formula	symmetry	system	functional	remark	result	observed
ZrHfN2	P-6m2	+3.6% uniaxial strain along [0001]	PBEsol	doubtful	mean Fermi velocity 5.668 10⁵ m/s	-
Zr4GeSi7	C2	-	WC	-	density of states within about 0.4 eV of the Fermi level 0.336 states/eV per atom	-
NbTiO4	I-4m2	-	r2SCAN	-	density of states within about 0.2 eV of the Fermi level 0.440 states/eV per atom; spin polarisation near the Fermi level 77.11 %; largest spin moment on one atom 0.487 μB	-
Tl3Pr	Pm-3m	-	PBE	not the ground state	formation energy -0.34 eV/atom	formation enthalpy -43.77 kcal/mol (AuCu3 type, 298 K, DTA)
AlBNAs	R3m	on the lattice of AlBNP	PBEsol	-	density of states within about 0.2 eV of the Fermi level 0.386 states/eV per atom	-
CsCl-type CuTi	-	-	r2SCAN	-	magnetic moment 0.50 μB/atom	-
NbBaSb2	I4/mmm	-	revTPSS	doubtful: it includes the strain energy of another functional's geometry	formation energy -0.61 eV/atom	-
Heusler MnCo2Si	Fm-3m	-	PBE+D2	doubtful	density of states within about 0.2 eV of the Fermi level 0.286 states/eV per atom; spin polarisation near the Fermi level 99.51 %	-
alpha-cristobalite SiO2	P41212	-	Tersoff (force field)	-	volume 15.3 Å³/atom	volume 14.35 Å³/atom (diffraction)
PtSe	Fm-3m	on the lattice of PdSe	PBEsol	-	density of states within about 0.2 eV of the Fermi level 0.506 states/eV per atom; mean Fermi velocity 11.17 10⁵ m/s; shear modulus (Hill average) 33.11 GPa; Young's modulus (Hill average) 92.91 GPa; elastic constant C11 308.6 GPa; elastic constant C12 85.90 GPa	-
SiSn	R3m	-	r2SCAN	-	density 4.495 g/cm³; mean distance to the nearest neighbour 2.545 Å; lattice constant a 4.232 Å; lattice constant c 73.42 Å; mean distance from the Sn site to its 4 nearest neighbours 2.668 Å	-
Zn5Hg2S6Te	R3m	-2% biaxial strain in the (0001) plane	PBEsol	-	lattice constant a 3.868 Å; lattice constant c 69.66 Å; density 5.783 g/cm³; mean distance to the nearest neighbour 2.364 Å; shortest distance from Zn to its first shell of neighbours 2.275 Å; longest distance from Zn to its first shell of neighbours 2.617 Å	-